Calculated properties

PET-OMat-S (machine-learned potential) predicts that a (100)-oriented surface of orthorhombic In3PAsSb [Imm2] (6.5 Å thin film) has a surface energy of 0.45 J/m2.

GGA-PBE predicts that trigonal Ge3C [P3m1] has a lattice constant a of 3.640 Å and a lattice constant c of 6.184 Å.

GGA-PBE predicts that tin substituting for phosphorus in trigonal ordered GaP0.5As0.5 [P3m1] (substituted fraction x = 1/9) has a lattice constant a of 3.993 Å, a lattice constant c of 6.578 Å, a mean distance from the doped site to its 4 nearest neighbours of 2.583 Å and a change in volume per atom of 2.119 %.

PET-MAD-S 1.6+D3(BJ) (machine-learned potential) gives AlVC2 [R3m] a bulk modulus of 174 GPa.

GGA-PBE predicts that a (101)-oriented surface of tetragonal Na2Zn [I4/mcm] (9.0 Å thin film) (remark: doubtful) has a density of states within about 0.2 eV of the Fermi level of 0.553 states/eV per atom.

SevenNet-l3i5 (machine-learned potential) gives neutral antisite iron on the nickel sublattice (next to 4 Ni, 4 Pd and 4 Pt) in tetragonal FePtPd2Ni4 [P4mm] (32-atom supercell, referenced to the pure elements) a formation energy of -0.43 eV.

GGA-PBE gives rhombohedral VNbCN [R3m] a lattice constant a of 3.059 Å and a lattice constant c of 14.91 Å.

GGA-PBEsol predicts that the (010) surface of GeSc2SeTe3 [Imm2] (5.7 Å film) has an electron affinity of 4.12 eV.

revPBE gives the (010) surface of Ta2O5 [Pmmn] (6.6 Å film) an ionization potential of 5.31 eV.

MACE-MPA-0 (machine-learned potential) predicts that tetragonal ordered Na0.5K0.5Cl [P4/mmm] has a bulk modulus of 17 GPa.

PBE0@PBE gives a (001)-oriented surface of monoclinic YNbO4 [P2/c] (10.5 Å thin film) an electron affinity of 2.53 eV.

PET-OMat-S (machine-learned potential) predicts that monoclinic ordered RuGe0.5Si0.5 [P21] has a volume of 14.0 Å³/atom.

PBE+D3(BJ) gives an isolated sheet of trigonal HfTe2 [P-3m1] (layer count 1) a work function of 4.72 eV.

DFT-LDA gives zinc substituting for nickel in tetragonal LaNiBN [P4/nmm] (substituted fraction x = 1/8) a lattice constant a of 3.686 Å, a lattice constant c of 7.370 Å, a mean distance from the doped site to its 4 nearest neighbours of 2.170 Å and a change in volume per atom of 1.142 %.

GGA-PBEsol predicts that Na6ZnGa2 [C2/m] has a volume of 26.1 Å³/atom.

LAK gives fcc Cu a volume of 12.3 Å³/atom. Measurements on Cu (Fm-3m) find a volume of 11.50 Å³/atom (diffraction).

HSE06@PBE gives a neutral Te vacancy in ZnTe [F-43m] (32-atom cell) a calculated widest gap near the Fermi level of 2.317 eV and a calculated gap between filled and empty levels of 2.317 eV. Experiment gives undoped ZnTe (cubic, F-43m) a band gap of 2.26 eV (300 K).

r²SCAN+rVV10 predicts that an isolated sheet of monoclinic AgInI4 [P2/m] (2-layer slab) has an ionization potential of 5.81 eV.

revPBE predicts that strontium substituting for lutetium in trigonal YLuO3 [P-3m1] (substituted fraction x = 1/6) (remark: doubtful: a missing or small moment may come from starting with too little spin, or none) has a net spin moment of the cell of 0.000 μB and a largest spin moment on one atom of 0.000 μB.

r²SCAN gives a (001)-oriented surface of CrB-type NiB (5.9 Å thin film) a density of states within about 0.2 eV of the Fermi level of 0.299 states/eV per atom.

r²SCAN gives Pb substituting for Al (4-fold site) in ScAl3C3 [P63/mmc] (1 in 24) a substitution energy of 4.40 eV.

r²SCAN predicts that a (010)-oriented surface of orthorhombic PdNiGe2 [Pmc21] (12.0 Å thin film) has a mean distance to the nearest neighbour of 2.399 Å, a distance between the film's outermost nuclei of 10.84 Å and a shortest distance between two atoms of 2.343 Å.

GGA-PBEsol predicts that In3GaAl4 [Pm] (remark: doubtful: the cell and its end members may not have kept one structure) has an energy of mixing from GaAl and InAl in the Pm structure of 9.373 meV/atom.

SevenNet-l3i5 (machine-learned potential) predicts that a (001)-oriented surface of B33 HfNi (8.0 Å thin film) has a surface energy of 1.47 J/m2.

DFT-LDA predicts that an isolated sheet of HfS2 has an ionization potential of 6.46 eV.

r²SCAN gives the (11-20) surface of Sc2CS [P3m1] (5.7 Å film) an ionization potential of 3.57 eV.

GGA-PBE gives a neutral zirconium vacancy in orthorhombic ZrTa2C3 [Pmmn] (24-atom supercell, referenced to the pure elements) a formation energy of 6.14 eV.

optB86b-vdW gives Ta substituting for Ti (11-fold site) in Ti [P6/mmm] (1 in 36) (remark: doubtful: it includes the strain energy of another functional's geometry) a substitution energy of 0.31 eV.

PET-OMAD-S (machine-learned potential) gives PtAu [P4/mmm] a shear modulus (Hill average) of 34.02 GPa, a Young's modulus (Hill average) of 97.03 GPa, an energy of mixing from Pt and Au in the Fm-3m structure of 72.85 meV/atom, a Poisson's ratio (Hill average) of 0.426, a longitudinal speed of sound in a polycrystal of 3.585 km/s and a transverse speed of sound in a polycrystal of 1.288 km/s.

HSE06@PBE gives a (001)-oriented surface of monoclinic ZrS2 [P21/c] (9.3 Å thin film) an electron affinity of 3.81 eV.

GGA-PBE predicts that rhombohedral ScAlO3 [R3c] has a hole mass (harmonic mean over directions) of 1.114 m_e and an energy of mixing from Sc2O3 and Al2O3 in the R-3c structure of 33.09 meV/atom.

PET-OMat-S (machine-learned potential) predicts that bromine substituting for tellurium (next to 3 Ti) in trigonal TiMoSe2Te2 [P3m1] (substituted fraction x = 1/8) (remark: doubtful: it includes the strain energy of another functional's geometry) has a substitution energy of -1.13 eV.